Simulation summary

When BaCdO₂ (P4/mmm) is calculated with r2SCAN, the heat of formation is -1.92 eV atom⁻¹.
We ran r²SCAN+rVV10 on Fe4PSe3 (P4mm) and found that its heat of formation is -0.26 eV atom⁻¹.
We ran r2SCAN on PrYS₃ (R32) (remark: 4f moments left out) and found that its net magnetic moment μ is 0.00 μ_B/atom.
We ran vdW-DF-cx on Bi₂CuBr₃ (C2/m) and found that its heat of formation is -0.35 eV atom⁻¹.
When BeFe₂(TeO₃)₄ (I4̄2d) is calculated with r²SCAN+U, the net magnetic moment μ is 0.00 μ_B/atom.
We ran r2SCAN on Hf10Mo3Si (P63/mmc) and found that its calculated density is 12.23 g/cm³, its decomposition energy ΔE_d (compound minus competing phases) is 53 meV per atom, its crystal binding energy relative to isolated atoms is 6.25 eV atom⁻¹ and its N(E_F) is 0.88 per eV per atom.
We ran r2SCAN on NbRu₃B (Pm3̄m) and found that its heat of formation is -0.29 eV atom⁻¹.
We ran r²SCAN+U on AgNiFeF₆ (P4/nmm) and found that its highest magnetic moment on any atom is 4.03 μB, its J_s is 0.00 T and its E(lowest non-FM order) − E(FM) is -114 meV per magnetic atom.
We ran LDA on Mo₃Fe₂GeN (Fd3̄m) and found that its calculated E_gap is 0.00 eV.
When CsAgCl₂ (C2/c) is calculated with r²SCAN+rVV10, the net magnetic moment μ is 0.00 μ_B/atom.
We ran r2SCAN on RhNbO4 (P-421m) and found that its heat of formation is -2.08 eV atom⁻¹.
When Ba3Fe2ReO9 (P63/mmc) is calculated with r2SCAN, the calculated density is 7.07 g/cm³, the decomposition energy ΔE_d (compound minus competing phases) is 31 meV per atom, the crystal binding energy relative to isolated atoms is 5.61 eV atom⁻¹ and the N(E_F) is 0.20 per eV per atom.
We ran r²SCAN+rVV10 on Cu₃HgS₈ (R3̄) and found that its mean atomic volume is 17.2 Å³ per atom.
When SmRu₂ (P6₃/mmc) is calculated with PBE, the mean atomic volume is 18.4 Å³ per atom. In the lab, SmRu2 (Fd-3m) shows a volume of 18.03 Å³/atom (diffraction).
When SrCu2O2 (I41/amd) is calculated with HSE06, the calculated E_gap is 3.12 eV. As measured, it has an optical gap of 3.3 eV (tetragonal, direct, approximate).
We ran r2SCAN on SrZrTiO₅ (Pmn2₁) and found that its mean atomic volume is 12.9 Å³ per atom.
When K₃Fe₄Cl₁₂ (P1) is calculated with r²SCAN+U+rVV10, the calculated density is 2.83 g/cm³ and the decomposition energy ΔE_d (compound minus competing phases) is 48 meV per atom.
When Y₂CI₂ (P3̄m1) is calculated with r²SCAN+rVV10, the net magnetic moment μ is 0.00 μ_B/atom.
We ran HSE06 on Pt₄Se₃Cl₂ (P3̄m1) and found that its calculated E_gap is 0.00 eV.
We ran r²SCAN+U on Cs₂SrFeZr₂F₁₄ (Amm2) (remark: the magnetic order is undecided) and found that its highest magnetic moment on any atom is 3.56 μB, its J_s is 0.14 T and its E(lowest non-FM order) − E(FM) is 0.0 meV per magnetic atom.
We ran r2SCAN on CDA (CsH₂AsO₄) (Fdd2) and found that its net magnetic moment μ is 0.00 μ_B/atom.
When Cs₂KTlBr₆ (Fm3̄m) is calculated with HSE06, the calculated minimum direct energy gap is 2.60 eV.
When CsPaS₃ (P6₃/mmc) is calculated with r²SCAN+rVV10, the K_0 is 36 GPa, the shear modulus of elasticity is 14 GPa and the Young's modulus is 37 GPa.
We ran r2SCAN on Ru₂ZrSn (Fm3̄m) and found that its net magnetic moment μ is 0.00 μ_B/atom.
When NaMoF4 (I41md) is calculated with a study of an altermagnet's splitting in HSE06 (with r²SCAN's k-mesh correction), the average altermagnetic splitting ⟨ΔE⟩ from HSE06 is 0.017 eV.
When Tm₂Pd₂Pb (P4/mbm) is calculated with PBE (remark: 4f moments left out), the net magnetic moment μ is 0.00 μ_B/atom.
When NiMn₂WO₆ (R3) is calculated with r²SCAN+U, the calculated density is 6.67 g/cm³ and the decomposition energy ΔE_d (compound minus competing phases) is 40 meV per atom.
When CsTlAu₂Br₆ (I4̄m2) is calculated with HSEsol, the net magnetic moment μ is 0.00 μ_B/atom.
We ran r2SCAN on RhPd₃Cu₄ (Im3̄m) and found that its calculated density is 10.72 g/cm³, its decomposition energy ΔE_d (compound minus competing phases) is 72 meV per atom, its crystal binding energy relative to isolated atoms is 4.19 eV atom⁻¹ and its N(E_F) is 0.95 per eV per atom.
We ran r2SCAN on Na2CrOsO6 (Fm-3m) and found that its mean atomic volume is 10.8 Å³ per atom.
We ran G₀W₀@r²SCAN on RbAuCl₃ (C2/m) (start: r²SCAN) and found that its minimum direct gap from r²SCAN-based G₀W₀ is 1.35 eV and its difference between the direct and fundamental band gaps (G0W0 from r2SCAN) is 0.14 eV.
We ran r²SCAN+U on MnSnWO₆ (P4₂nm) and found that its highest magnetic moment on any atom is 4.17 μB, its J_s is 0.55 T and its E(lowest non-FM order) − E(FM) is 3 meV per magnetic atom.